GeO4Ti (Cmmm), +0.5% biaxial strain parallel to (010) by PBEsol -> energy relative to the unstrained cell 0.857 meV/atom, mean in-plane stress, positive in tension 3.216 GPa
NbTa5 (P2/m), [001] axis strained by +2.4%, remaining dimensions unchanged by revPBE -> density of states at the Fermi level 1.282 states/eV per atom
AlAs5Ga3Tl (R3m) by HSE06 -> calculated smallest direct gap 0.282 eV
CdSeTeZn (Pmm2), -2.4% biaxial strain parallel to (100) by PBEsol -> calculated band gap 0.67 eV
O3W (P-421m) by HSE06@PBE -> calculated band gap 2.76 eV; vs measured: O3W (phase not stated): band gap = 2.6 eV (direct)
Ge2N8Si3Sn (Pm) by PBE -> bulk modulus 154 GPa
Ga2NP (P3m1), +3% biaxial strain in the (0001) plane by PBEsol -> energy relative to the unstrained cell 17.72 meV/atom, mean in-plane stress, positive in tension 5.931 GPa
NiPtSi2 (Pm) by PBEsol -> lattice constant a 5.740 Å, lattice constant b 3.396 Å, lattice constant c 7.956 Å, density 9.992 g/cm³, mean distance to the nearest neighbour 2.361 Å, β of the conventional cell 94.86 °
Co2Fe3Ni2 (Cm), +4.5% biaxial strain parallel to (010) by PBEsol -> density of states at the Fermi level 1.194 states/eV per atom, spin polarisation near the Fermi level -71.86 %, largest spin moment on one atom 2.695 μB, energy relative to the unstrained cell 45.62 meV/atom, mean in-plane stress, positive in tension 13.20 GPa
AlIn2Sb3 (Imm2) by MACE-MPA-0 (machine-learned potential) (remark: without LO-TO splitting) -> highest zone-center phonon frequency 291 cm-1
GaInPSb (P3m1), -1% biaxial strain parallel to (0001) by PET-MAD-S 1.6 (machine-learned potential) -> lowest optical phonon at the zone centre (negative if imaginary) 43.99 cm⁻¹
CW (P63mc) by r2SCAN -> volume 12.6 Å³/atom; vs measured: CW (P-6m2): volume = 10.32 Å³/atom (diffraction)